Computed values

[PBEsol] trigonal CsTlHfF6 (P3m1): softest optical mode frequency at q = 0 (negative if unstable) = 20.83 cm⁻¹, direction-averaged optical dielectric constant = 2.634
[r2SCAN] cubic Tl2SiF6 (thallium(I) hexafluorosilicate) (Fm-3m): softest optical mode frequency at q = 0 (negative if unstable) = 46.45 cm⁻¹, direction-averaged optical dielectric constant = 2.541, mean long-wavelength refractive index = 1.594, optical birefringence (extraordinary minus ordinary) = 0.000 [experiment: refractive index = 1.546 (powder, at 589 nm, grain immersion in white light)]
[PBEsol] KMgScN2 (P-4m2), +2.4% uniaxial strain along [001]: softest optical mode frequency at q = 0 (negative if unstable) = 46.65 cm⁻¹
[PBEsol] CaAl2Si2-type BaCd2As2: softest optical mode frequency at q = 0 (negative if unstable) = 55.27 cm⁻¹
[PET-OMat-S (machine-learned potential)] GaNi2Al (Fm-3m): softest optical mode frequency at q = 0 (negative if unstable) = 151.5 cm⁻¹
[Stillinger-Weber (force field)] cubic ordered CdTe0.25S0.75 (P-43m), under uniaxial strain of +2.4% in the [111] direction: softest optical mode frequency at q = 0 (negative if unstable) = 101.6 cm⁻¹
[PBEsol] rhombohedral ordered AlP0.5As0.5 (R3m), biaxially strained by +1% in the (0001) plane: softest optical mode frequency at q = 0 (negative if unstable) = 86.24 cm⁻¹, direction-averaged optical dielectric constant = 8.960
[PET-OMAD-S (machine-learned potential)] tetragonal WSi2 (I4/mmm), -1.5% uniaxial strain along [100]: softest optical mode frequency at q = 0 (negative if unstable) = 262.7 cm⁻¹
[GFN1-xTB (tight binding)] tetragonal Ge2Si (I-4m2), biaxially strained by -2% in the (110) plane: softest optical mode frequency at q = 0 (negative if unstable) = 65.21 cm⁻¹
[PBE] rhombohedral InAlPAs (R3m): softest optical mode frequency at q = 0 (negative if unstable) = 69.92 cm⁻¹
[SevenNet-0 (machine-learned potential)] tetragonal CaPbHf2O6 (P4/mmm): softest optical mode frequency at q = 0 (negative if unstable) = -140.6 cm⁻¹
[PBEsol] rhombohedral GaZnInO4 (R3m): softest optical mode frequency at q = 0 (negative if unstable) = 86.71 cm⁻¹